DFT results

At the HSE06 level, Al2OSe2 (space group P-3m1) shows a calculated band gap Eg of 4.46 eV. According to HSE06, alpha-NaFeO2-type SrHfN2 has a calculated band gap Eg of 1.19 eV. According to TASK, CdZnSeS (space group R3m) has a calculated band gap Eg of 2.09 eV. Measurements on Cd0.5Zn0.5S0.5Se0.5 (wurtzite, P63mc) find a band gap of 2.43 eV (film, 300 K, optical transmission). According to PBEsol, LaNi2CuZn2 (space group Cmmm, No. 65) has a calculated band gap Eg of 0.00 eV.